First-principles data

crystal & symmetry & case & theory & result \\
\hline
CsLaP2S6 & P21/c & - & a calculation of Ce³⁺'s light (PBEsol ΔSCF and a learned potential's force constants) & width of each of Ce³⁺'s two emission bands at 300 K 302 meV \\
Hf1 Zr2(10-12) & P6/mmm, No. 191 & - & r2SCAN meta-GGA & surface energy 2.08 J/m2 \\
La1 Mg2 Ni9 & R-3m, No. 166 & - & r2SCAN meta-GGA & calculated band gap 0.00 eV \\
double perovskite NaCa2IO6(011) & - & - & band alignment in G0W0 (on r2SCAN's bands) & ionisation energy by G0W0 at the most stable face 6.85 eV; electron affinity by G0W0 at the most stable face 0.90 eV \\
Os1 Tc1 & P-6m2, No. 187 & spin-unpolarized & r2SCAN meta-GGA & volume 14.1 Å³/atom \\
zinc-blende CdS & F-43m & interstitial Be & r2SCAN meta-GGA & binding energy of one added Be atom -2.56 eV; volume that one added Be atom takes up 25.5 Å³; change of the cell's net moment with one Be atom added 0.00 μB \\
B2 PdIn(110) & - & - & r2SCAN meta-GGA & surface energy 0.88 J/m2 \\
In1 N2 Y3 & P63/mmc, No. 194 & - & r2SCAN meta-GGA & shear modulus 71 GPa; Young's modulus 174 GPa \\